Calculated properties

- Ir6Sn5SiB [P-62m]: r2SCAN atomic volume 17.3 Å^3/atom
- ZnTe with 10^18.02 copper dopant atoms per cubic centimetre, synthesized at 550 °C with the anion share set to 1: VASP (PBEsol with hybrid band edges) common logarithm of the number of holes per cubic centimeter 17.51, acceptor depth 0.109 eV, log10 of the compensating charge concentration in cm⁻³ 15.08, supersaturation expressed as a chemical potential difference -0.212 eV
- PbFCl-type barium hydride bromide: r²SCAN+rVV10 atomic volume 24.9 Å^3/atom; vs experiment: volume = 25.30 Å³/atom (diffraction)
- Rh on Rh(100), at 520 K and 0.03 ML/s: PBE terrace migration barrier 0.912 eV, activation energy for step descent 1.21 eV
- Al7N5 [P3m1]: r2SCAN heat of formation -1.24 eV per atom
- Sm5Pd2Sb [I4/mcm]: r2SCAN atomic volume 27.0 Å^3/atom
- ferroelastic lead orthophosphate: HSE06 calculated band-gap energy 4.78 eV
- Zn3S2Cl2 [Cm]: HSE06 calculated minimum direct energy gap 3.62 eV